Compound	Symmetry	Case	expt.	Functional	Remark	Theoretical electronic band gap [eV]
barium dichloride	P-62m, hexagonal	-	-	GW (G0W0@PBE)	-	6.7
ZrTiCl8	P2	-	-	LDA	-	2.3
Sc2CSe	R3m	-	-	PBE	-	0.8
magnesium silicon arsenide	-	(11-20) thin film, about 10 Å thick (on the ordered crystal's own axes), with P for the outermost As	-	HSE06	-	1.0
Ge2S3Se3Sn	P31m, trigonal	-	-	HSE06@PBE	-	0.8
B1 cadmium(II) selenide(110) surface	-	6.0 Å film	bulk CdSe (phase not stated): band gap = 1.74 eV (direct, approximate)	PBE	-	0.0
Al4C2Si	R-3m	-	-	PBE	-	0.0
wurtzite GaN	P63mc	(10-10) surface, 8.3 Å film	bulk GaN (2H, P63mc): band gap = 3.4 eV	PBEsol	-	1.6
MoReS4	Cc	sheet, 1 layer	-	rev-vdW-DF2	-	0.0
HfS2SeTeZr	-	two-dimensional (2D) nanosheet	-	HSEsol	doubtful: the step to a band edge, which was taken from another method's bands, may not hold here	0.0
zinc-blende AlAs	F-43m	(110) surface, 8.0 Å film	bulk AlAs (F-43m): band gap = 2.2 eV (0 K)	HSE06	-	1.8
HgKSb(11-20) surface	P6_3/mmc, hexagonal	9.6 Å film	HgKSb (P63/mmc): band gap = 0.2 eV (roughly, an indirect gap, at 10 K, by angle-resolved photoemission, on a single crystal)	HSE06	-	1.4
α-quartz silicon dioxide	-	-	band gap = 9.0 eV (quartz, approximate)	PBE	-	5.8
Al2As4GaIn3P2	P1, triclinic	-	-	HSE06@PBE	-	1.5
Nb2O3PdS3	Cm, monoclinic	two-dimensional (2D) nanosheet, 1 layer	-	r2SCAN	-	0.0
MoSi8Ta2W(010) surface	Cmm2, orthorhombic	8.0 Å film	-	PBEsol	-	0.0